Calculated properties

PbSnO3 (space group P4mm) by TPSS -> computed minimum vertical band gap 2.489 eV [measured: PbSnO3 (Fd-3m): band gap = 2.8 eV (powder, UV-vis diffuse reflectance)]